[DFT (r2SCAN)] NbVC(010) slab in C2/m, thickness t = 7.5 Å: calculated band gap = 0.00 eV
[DFT (LDA)] Sr4CaO5(001) slab in I4/m, thickness t = 10.1 Å: ionization potential = 4.02 eV
[BEEF-vdW] CoAg3Cu2 in P3m1: density of states within about 0.2 eV of the Fermi level = 0.526 states/eV per atom, spin polarisation near the Fermi level = -46.61 %, largest spin moment on one atom = 1.745 μB
[HISS] ZnInSn in F-43m, (110) surface, 13.9 Å film: work function = 4.26 eV
[PBEsol+SOC] CaIrO3 in R-3: magnetic moment = 0.09 μB/atom [observed: CaIrO3 (Cmcm): saturation moment per atom 0.008 μB (polycrystal, 5 K, SQUID magnetometry)]
[r2SCAN+SOC] MoAs (molybdenum monoarsenide) in P3m1, P-on-As substitution (P_As), 1-in-18 replacement: density of states within about 0.4 eV of the Fermi level = 0.450 states/eV per atom
[SCAN+rVV10] VMoFe2 in P4/mmm, (110) surface, 3.9 Å film (remark: doubtful): density of states within about 0.2 eV of the Fermi level = 1.009 states/eV per atom, spin polarisation near the Fermi level = -41.93 %, largest spin moment on one atom = 2.190 μB
[HSEsol] Ga2S3 (gallium(III) sulfide) in Cm, (010) surface plane, thickness t = 7.3 Å (remark: doubtful: it includes the strain energy of another functional's geometry): surface energy = 0.35 J/m2
[DFT (r2SCAN)] CdZn4Se3Te2 in Imm2, (010) surface, 8.4 Å film: electron affinity = 3.65 eV
[PET-OMat-S (machine-learned potential)] CrGeO4 in I41md: volume = 9.8 Å³/atom
[DFT (PBEsol)] SrLa2Ni9 in R-3m, neutral Ni monovacancy (V_Ni) (site 2 of 3), 36-atom simulation cell (remark: doubtful): net spin moment of the cell = 1.643 μB
[r2SCAN+D3(BJ)-ATM] HfRu2In in P4/mmm: density of states within about 0.4 eV of the Fermi level = 0.621 states/eV per atom
[AM05] AgAlGeO4 in I-4: calculated widest gap near the Fermi level = 1.700 eV, calculated gap between filled and empty levels = 1.700 eV
[optPBE-vdW] KLuO2(11-20) slab in P63/mmc, thickness t = 6.7 Å: calculated smallest direct gap = 1.566 eV
[DFT (r2SCAN)] zircon dysprosium vanadate: formation energy = -3.25 eV/atom
[WC] Cu3AgHg2Sn2Te8 in C2 (remark: doubtful: it includes the strain energy of another functional's geometry): energy of mixing from Cu2HgSnTe4 and Ag2HgSnTe4 in the I-42m structure = 1.437 meV/atom
[PET-OMat-S (machine-learned potential)] Hf6ReW2Pt3 in Cmmm: formation energy = -0.62 eV/atom
[HSEsol] Ti2VC in P63/mmc, (11-20) surface, 5.9 Å film: work function = 3.28 eV
[HISS] Ni7Zn in Fm-3m, neutral antisite Zn on the Ni sublattice (Zn_Ni) (next to 10 Ni and 2 Zn), 32-atom simulation cell (remark: doubtful: the cells may be in different spin or electronic states, so their differences needn't come from the stated change): net spin moment of the cell = 19.82 μB, largest spin moment on one atom = 0.999 μB
[DFT (PBEsol)] InGa3Se4Te2 in Cm, neutral F interstitial, 30-atom cell, from the pure elements: formation energy = -2.09 eV
[DFT (PBEsol)] InGa6N7 in R3, neutral Ga monovacancy (V_Ga) (site 2 of 2), 28-atom simulation cell: net spin moment of the cell = 3 μB, largest spin moment on one atom = 0.449 μB
[DFT (LDA)] Ga8Te3Se5 in P3m1, Sb substituting for Se (site 5 of 5), 6.67% Sb (remark: doubtful): net spin moment of the cell = 0.070 μB, largest spin moment on one atom = 0.031 μB
[MACE-MPA-0 (machine-learned potential)] Sr4Pb4S4TeSe3 in R3m: shear modulus (Hill average) = 24.59 GPa, Young's modulus (Hill average) = 61.56 GPa, elastic constant C11 = 72.69 GPa, elastic constant C12 = 22.13 GPa, elastic constant C13 = 29.05 GPa, elastic constant C33 = 66.13 GPa
[DFT (PBEsol)] W4Pt5Cu(101) slab in P4/mmm, thickness t = 10.8 Å: work function = 4.86 eV